compound; symmetry; case; method; remark; result; experimental value
ordered In0.75Ga0.25P0.25Sb0.75; Pmm2; -; PBE; -; atomic volume 32 A^3/atom; -
CuSn3; C2/m; at 6 GPa; LDA; -; near-Fermi-level density of states (DOS, window half-width ≈ 0.2 eV) 0.422 states/eV per atom; -
ScPO4 (scandium phosphate); I-4; -; PBE; without LO-TO splitting; ω_max(Γ) 1057 cm⁻¹; -
ferroelectric lithium niobate; -; uniaxial strain ε = -1% along [11-20]; PBEsol; -; atomic volume 10 A^3/atom; unstrained LiNbO3 (R3c): volume 10.62 Å³/atom (293 K, diffraction)
BiFeO3 (bismuth ferrite); P4mm; -; LAK; not the ground state; theoretical electronic band gap 1.2 eV; -
CdPbPCl; P3m1; -; r²SCAN+rVV10; -; theoretical electronic band gap 0.0 eV; -
Nd2Mn12P7; P-3; -; PBE; -; "unit-cell parameter a 9.436 Å; unit-cell edge length c 3.594 Å"; -
CuAl4; Ccce; at 10 GPa; PBEsol; -; "largest Al–ligand distance in the first coordination shell 2.978 Å; relative volume change -9.394 %"; -
GaAlNSb; Pmm2; -; PET-OMAD-S (machine-learned potential); -; ΔHf -0.2 eV atom⁻¹; -
V3CoAg3O8; P-1; -; PBE+U; -; largest local spin magnetic moment μ_spin 2.690 μB; -
BaCuP; P6_3/mmc; uniaxial strain ε = +1% along [0001]; vdW-DF; -; atomic volume 25 A^3/atom; -
ordered HfSn0.25Ge0.25Si0.5O4; P-4m2; uniaxial strain ε = -0.8% along [001]; MACE-MPA-0 (machine-learned potential); -; atomic volume 12 A^3/atom; -
CoCu4; R-3m; -; r2SCAN; -; "near-Fermi-level density of states (DOS, window half-width ≈ 0.2 eV) 0.417 states/eV per atom; electron spin polarization in an energy window around EF -33.88 %; largest local spin magnetic moment μ_spin 1.903 μB"; -
InB3N4; Pmm2; -; rev-vdW-DF2; -; "calculated density 3.951 g/cm³; avg. NN distance rNN 1.498 Å; unit-cell parameter a 2.658 Å; lattice parameter b 5.852 Å; unit-cell edge length c 5.492 Å; average distance from the In site to its 3 nearest neighbors 1.977 Å"; -
ordered SnS0.5Se1.5; P3m1; under biaxial strain of +2% in the (0001) plane; GW (G0W0@PBE); doubtful; theoretical electronic band gap 0.9 eV; -
Be2RuPt; P4/mmm; +2.4% shear strain between [100] and [001]; PET-OMAD-S (machine-learned potential); without LO-TO splitting; ω_max(Γ) 508 cm⁻¹; -